V6CN5 in P2/m, +2% biaxial strain in the (001) plane, other dimensions held / DFT-r2SCAN / density of states within about 0.4 eV of the Fermi level: 0.826 states/eV per atom / energy relative to the unstrained cell: 15.89 meV/atom / mean in-plane stress, positive in tension: 14.11 GPa
manganese silicon nitride in Pna2_1, orthorhombic / DFT (LDA) / mean electron effective mass: 2.83 m_e
Rb2S3 in Cmc21 / DFT-PBEsol / density: 3.037 g/cm³ / mean distance to the nearest neighbour: 2.557 Å / lattice constant a: 7.355 Å / lattice constant b: 10.47 Å / lattice constant c: 7.586 Å / mean distance from the Rb site to its first shell of neighbours: 3.406 Å; vs measured: density 2.68 g/cm³, a = 7.513, b = 10.375, c = 7.769 Å (diffraction, on the paper's own axes)
PtNiCu3 in P3m1, trigonal, at the lattice parameters of PtNiAl3 / DFT-PBEsol / Drude plasma energy (mean over directions): 3.591 eV / Drude plasma energy (in the basal plane): 3.002 eV / Drude plasma energy (along c): 4.545 eV / resistivity times mean free path, ρλ (mean over directions): 13.95 10⁻¹⁶ Ω m² / resistivity times mean free path, ρλ (in the basal plane): 15.40 10⁻¹⁶ Ω m² / resistivity times mean free path, ρλ (along c): 11.74 10⁻¹⁶ Ω m²
YScN2 in P3m1, trigonal, under uniaxial strain of +2% in the [0001] direction / DFT-PBE / volume: 13.3 Å³/atom
CaSnZr2O6 in P4/mmm, tetragonal / DFT-PBEsol (remark: doubtful) / mean electron effective mass: 0.70 m_e
PbBi in C2/m, monoclinic, (001) in-plane biaxial strain of -0.8% / DFT-PBE / lattice constant a: 15.81 Å / lattice constant b: 4.706 Å / lattice constant c: 7.577 Å / density: 9.862 g/cm³ / mean distance to the nearest neighbour: 3.199 Å / shortest distance from Pb to its first shell of neighbours: 3.179 Å
Ca2Zr2Ni3O8 in I4/mmm, tetragonal, at the lattice parameters of Sr2Zr2Ni3O8 / DFT-PBEsol / density of states within about 0.4 eV of the Fermi level: 0.456 states/eV per atom